Calculated properties

PET-MAD-S 1.6 (machine-learned potential) predicts that PtPdSi2 [Pmc21] has a volume of 14.9 Å³ per atom.

PET-OMAD-S (machine-learned potential) predicts that CrW2O9 [Cmmm, no. 65] (remark: without LO-TO splitting) has a highest zone-center phonon frequency of 907 cm⁻¹.

LAK gives zirconium orthosilicate (ZrSiO4) [F-43m, no. 216] a volume of 23.4 Å³ per atom. When ZrSiO4 (I41/amd) is measured, the volume is 10.94 Å³/atom (diffraction).

PBEsol gives Al2SbCl [R-3m, no. 166] a density of states within about 0.2 eV of the Fermi level of 0.560 states/eV per atom and a mean Fermi velocity of 5.012 10⁵ m/s.

PBE predicts that B2 ZnPd [Pm-3m] has a volume of 14.5 Å³ per atom. Experiment gives ZnPd (P4/mmm) a volume of 14.06 Å³/atom (diffraction).

PBE+D3(BJ) predicts that Al4TeSeS2 [P3m1, no. 156] (uniaxially strained by -1.5% along [1-100]) has a lattice constant a of 3.686 Å, a lattice constant c of 16.19 Å, a density of 3.269 g/cm³, a mean distance to the nearest neighbour of 2.429 Å, a shortest distance from S to its first shell of neighbours of 2.350 Å and a longest distance from S to its first shell of neighbours of 2.364 Å.

PBE predicts that CuPt [Cmmm, no. 65] has a formation energy of -0.09 eV per atom.

PBE predicts that zinc metatitanate (ZnTiO3) [Pna2_1, no. 33] (under biaxial strain of +1.5% in the (001) plane) has a lattice constant b of 5.164 Å, a lattice constant c of 7.592 Å, a density of 5.034 g/cm³, a mean distance to the nearest neighbour of 1.897 Å and a strain normal to the (001) plane of -1.064 %. Experiment gives unstrained ZnTiO3 (R-3) a density of 5.12 g/cm³ (298 K).

PBE gives HfVN2 [Imm2] a net magnetic moment of 0.19 μB per atom.

PBE gives Hf5C2N3 [C2/m, no. 12] (under biaxial strain of -3% in the (001) plane) a lattice constant a of 10.43 Å, a lattice constant b of 3.145 Å, a lattice constant c of 8.016 Å, a density of 13.84 g/cm³, a mean distance to the nearest neighbour of 2.231 Å and a shortest distance from C to its first shell of neighbours of 2.224 Å.

PBE predicts that MoCr2CN2 [Amm2, no. 38] (pressurized to 4 GPa) has a density of states at the Fermi level of 0.598 states/eV per atom.

LDA gives Ni3Ag3Sn2 [Pmm2] (-0.8% uniaxial strain along [001]) a theoretical band gap of 0.00 eV.

revTPSS gives Pb2CGe [Pmn2_1, no. 31] a density of states within about 0.2 eV of the Fermi level of 0.158 states/eV per atom.

r2SCAN predicts that RuZrPb2O6 [Fm-3m, no. 225] (pressurized to 8 GPa) has a volume of 12.8 Å³ per atom.

PBE gives MoZrHfN3 [P3m1, no. 156] a density of states within about 0.4 eV of the Fermi level of 0.317 states/eV per atom.

PBE predicts that Al2CuRh [P4/mmm, no. 123] (+2% biaxial strain parallel to (001), zero out-of-plane strain) has a density of states within about 0.2 eV of the Fermi level of 0.357 states/eV per atom, a mean Fermi velocity of 6.322 10⁵ m/s, an energy relative to the unstrained cell of 10.54 meV/atom and a mean in-plane stress, positive in tension of 6.013 GPa.

PBE gives A15 GaMo3 (under biaxial strain of +2% in the (001) plane) a volume of 15.8 Å³ per atom. When unstrained GaMo3 (Pm-3n) is measured, the volume is 15.06 Å³/atom (65 K, diffraction).

LDA predicts that Ag2InGaTe4 [Aem2] has a formation energy of -0.17 eV per atom.

MACE-MPA-0 (machine-learned potential) predicts that ZrHfPb2O6 [R3m, no. 160] has a volume of 15.0 Å³ per atom.

r2SCAN+D3(BJ)-ATM gives titanium orthosilicate (TiSiO4) [P-42_1m, no. 113] a lowest optical phonon at the zone centre (negative if imaginary) of 62.33 cm⁻¹.

PET-OMat-S (machine-learned potential) predicts that Mg2PbN2 [P-3m1, no. 164] (lattice fixed to that of CaMg2N2) (remark: without LO-TO splitting) has a highest zone-center phonon frequency of 505 cm⁻¹.

PBEsol gives LiCuHgI4 [P222] a theoretical smallest direct gap of 0.881 eV.

PBE gives RuGe [Pm-3m, no. 221] (+2.4% [001] uniaxial strain, lateral dimensions fixed) a uniaxial stress, positive in tension of 8.242 GPa.

PBEsol gives ZnMgSi2N4 [Pc, no. 7] (uniaxially strained by -1.2% along [010]) a hole mass (harmonic mean over directions) of 1.143 m_e, an energy relative to the unstrained cell of 1.422 meV/atom and a uniaxial stress, positive in tension of -3.283 GPa.